Calculated properties

We ran r2SCAN meta-GGA on Ti5GeSi2 [I4/mcm] and found that its formation energy from the elements is -0.8 eV atom⁻¹.
We ran r2SCAN+U shifted to the HSE06 gap on Zn2CoTa2O8 [C2/c] and found that its long-wavelength refractive index is 2.09, its ε$_{∞}$ is 4.36, its n(589 nm) is 2.14, its zero-frequency electronic birefringence Δn(0) is 0.034, its Δn at 589 nm is 0.035 and its Abbe number is 32.
When hexagonal Ba$_{5}$O$_{13}$P$_{3}$ [#176] is calculated with r2SCAN shifted to the HSE06 gap, the photon energy at which the direct absorption coefficient reaches 1 μm⁻¹ is 3.21 eV, the computed absorption onset energy minus bandgap is 0.11 eV, the photon energy at which the direct absorption coefficient reaches 10 μm⁻¹ is 8.34 eV, the direct absorption coefficient at 589 nm is 0.00 per μm and the ideal solar conversion efficiency of a 0.5 micron thick PV cell without phonon-assisted absorption is 2.4 %.
When orthorhombic C$_{6}$H$_{8}$MnN$_{10}$O$_{2}$ [#41] is calculated with r2SCAN+rVV10, the N 2p electron count per atom (filled states) is 3.1, the VBM-referenced center of mass of the occupied N 2p partial DOS is -5.24 eV, the H 1s electron count per atom (filled states) is 0.6 and the VBM-referenced center of mass of the occupied H 1s partial DOS is -6.62 eV.
We ran r2SCAN+rVV10 on AuPuBr6 [C2/m] and found that its hull distance is 55 meV atom⁻¹, its E$_{coh}$ is 3.05 eV atom⁻¹, its theoretical density is 6.09 g/cm³ and its formation energy per atom including spin-orbit coupling is -1.002 eV atom⁻¹.
When IrPdGe2 [P21/m] is calculated with r2SCAN meta-GGA, the Ir 5d electron count per atom (filled states) is 8.1, the centre of gravity of the occupied Ir 5d states with respect to the Fermi energy is -3.26 eV, the Pd 4d electron count per atom (filled states) is 9.2, the centre of gravity of the occupied Pd 4d states with respect to the Fermi energy is -3.82 eV, the Ge 4s electron count per atom (filled states) is 1.4 and the centre of gravity of the occupied Ge 4s states with respect to the Fermi energy is -9.18 eV.
We ran r2SCAN+U+rVV10 on triclinic VI$_{2}$·2H$_{2}$O [#2] and found that its mean atoms-in-molecules (AIM) basin volume for V is 12.3 Å^3, its mean atoms-in-molecules (AIM) basin volume for O is 17.5 Å^3, its mean atoms-in-molecules (AIM) basin volume for H is 2.6 Å^3 and its mean atoms-in-molecules (AIM) basin volume for I is 47.1 Å^3.
When orthorhombic BiAu$_{2}$Ba$_{2}$ [#71] is calculated with r2SCAN+rVV10, the size of the Bi NMR quadrupolar coupling C$_{Q}$ is 593 MHz and the highest Bi NQR frequency is 97.8 MHz.
When La2AgC [Cmcm] is calculated with r2SCAN meta-GGA, the modulus of elasticity in shear is 23.6 GPa, the E is 62.5 GPa, the ν is 0.33, the theoretical density is 6.84 g/cm³, the bulk modulus under hydrostatic loading is 59.9 GPa and the universal anisotropy factor A$_{U}$ is 0.30.
When orthorhombic CuCeTlS$_{3}$ [#63] is calculated with r2SCAN meta-GGA, the conduction-band effective mass along a is 12 mₑ and the m$_{e}$*[001] is 37 mₑ.
We ran r2SCAN+rVV10 on orthorhombic ThAuRbTe$_{3}$ [#63] and found that its computed bandgap energy is 1.3 eV.
When LaTmS3 [P21/m] is calculated with HSE06 hybrid DFT (remark: 4f levels left out), the computed minimum vertical gap between the valence and conduction bands is 1.48 eV. When LaTmS3 (Pnma) is measured, the band gap is 1.6 eV (diffuse reflectance).
When Ba2InBiP [P21/m] is calculated with r2SCAN+rVV10, the size of the Bi NMR quadrupolar coupling C$_{Q}$ is 418 MHz, the highest Bi NQR frequency is 68.4 MHz, the electric field gradient V$_{zz}$ at P is 6.08 ×10²¹ V/m² and the η$_{Q}$(P) is 0.44.
When Sc4Pd2Ga5 [P2/m] is calculated with r2SCAN meta-GGA, the DOS at E$_{F}$ is 0.51 per eV per atom.
When orthorhombic Ga$_{2}$AuAgCa [#44] is calculated with r2SCAN meta-GGA, the NN Au–Ga separation is 2.49 Å, the NN Ag–Ga separation is 2.54 Å, the closest Ga–Ga contact distance is 2.62 Å and the NN Ca–Au separation is 3.23 Å.
When monoclinic KAs$_{2}$F$_{7}$ [#14] is calculated with r2SCAN+rVV10 shifted to the HSE06 gap, the RI at 589 nm (6° from the c axis) is 1.56, the refractive index (589 nm, nearly ⊥ bc plane) is 1.57 and the index of refraction for b-polarized light (589 nm) is 1.58.
When triclinic AgRhLa$_{3}$ [#2] is calculated with r2SCAN meta-GGA, the DOS at E$_{F}$ is 0.94 per eV per atom.
When rhombohedral Cr$_{4}$InCuS$_{8}$ [#160] is calculated with r2SCAN meta-GGA, the Cu 3d electron count per atom (filled states) is 9.7, the centre of gravity of the occupied Cu 3d states with respect to the Fermi energy is -1.91 eV, the In 5s electron count per atom (filled states) is 0.9, the centre of gravity of the occupied In 5s states with respect to the Fermi energy is -6.84 eV, the In 5p electron count per atom (filled states) is 1.6 and the Cr 3d electron count per atom (filled states) is 4.7.
We ran HSE06 hybrid DFT on monoclinic ErPrK$_{2}$Se$_{4}$ [#10] (remark: 4f levels left out) and found that its computed minimum vertical gap between the valence and conduction bands is 2.62 eV.
We ran r2SCAN+rVV10 on monoclinic Bi$_{2}$Pt$_{2}$Ba [#11] and found that its mean atoms-in-molecules (AIM) basin volume for Ba is 26.3 Å^3, its mean atoms-in-molecules (AIM) basin volume for Pt is 26.3 Å^3 and its mean atoms-in-molecules (AIM) basin volume for Bi is 25.5 Å^3.
We ran r2SCAN meta-GGA on orthorhombic VMg$_{3}$N$_{3}$ [#63] and found that its formation energy from the elements is -1.0 eV atom⁻¹.
When monoclinic AgSrBr$_{2}$Cl [#11] is calculated with r2SCAN+rVV10, the average electron effective mass is 0.38 mₑ.
We ran r2SCAN meta-GGA on tetragonal Cu$_{2}$GdLaO$_{2}$S$_{2}$ [#99] and found that its mean atoms-in-molecules (AIM) basin volume for La is 18.6 Å^3, its mean atoms-in-molecules (AIM) basin volume for Gd is 15.4 Å^3, its mean atoms-in-molecules (AIM) basin volume for Cu is 12.6 Å^3, its mean atoms-in-molecules (AIM) basin volume for O is 12.4 Å^3 and its mean atoms-in-molecules (AIM) basin volume for S is 22.6 Å^3.
When hexagonal AlGaPd$_{2}$Ti$_{2}$ [#187] is calculated with r2SCAN meta-GGA, the NN Pd–Al separation is 2.54 Å, the NN Pd–Ga separation is 2.54 Å and the closest Ti–Ti contact distance is 2.66 Å.
When monoclinic PaLiRbTe$_{4}$ [#11] is calculated with r2SCAN+rVV10, the formation energy from the elements is -1.0 eV atom⁻¹.
When CaNi2F6 [P-31m] is calculated with r2SCAN+U, the mean atoms-in-molecules (AIM) basin volume for Ca is 12.0 Å^3, the mean atoms-in-molecules (AIM) basin volume for Ni is 8.7 Å^3 and the mean atoms-in-molecules (AIM) basin volume for F is 14.1 Å^3.
We ran r2SCAN meta-GGA on the 193Ir Mössbauer spectrum of Ti2Mn2RhIrGa2 [P-4m2] and found that its isomer shift at Ir nuclei with respect to a metallic Ir absorber is 0.65 mm/s.
When cubic RuWVNb [#216] is calculated with r2SCAN meta-GGA, the SOC-corrected cohesive energy is 6.34 eV atom⁻¹.
When rhombohedral Rb$_{3}$ScO$_{6}$H$_{6}$ [#167] is calculated with r2SCAN+SOC, the energy separation of the spin-split valence bands is 0.00 meV, the linear-in-k valence-band spin-splitting parameter is 0.00 eV Å, the spin-splitting energy ΔE (CB) is 0.00 meV and the conduction band spin splitting parameter α$_{c}$ is 0.00 eV Å.
When La4RhAg3 [P4/mmm] is calculated with r2SCAN meta-GGA, the mean atomic volume is 26 A^3/atom.
We ran r2SCAN meta-GGA on orthorhombic RhNb [#51] and found that its CIELAB lightness is 81, its redness (a*) is 0.00, its b* is 3 and its chroma in the CIE L*a*b* colour space is 3.
When monoclinic Ga$_{3}$Hf$_{4}$Sc$_{2}$N$_{3}$ [#15] is calculated with r2SCAN meta-GGA, the electric field gradient V$_{zz}$ at Sc is 1.14 ×10²¹ V/m², the η$_{Q}$(Sc) is 0.30, the size of the Sc NMR quadrupolar coupling C$_{Q}$ is 6.06 MHz and the highest Sc NQR frequency is 1.29 MHz.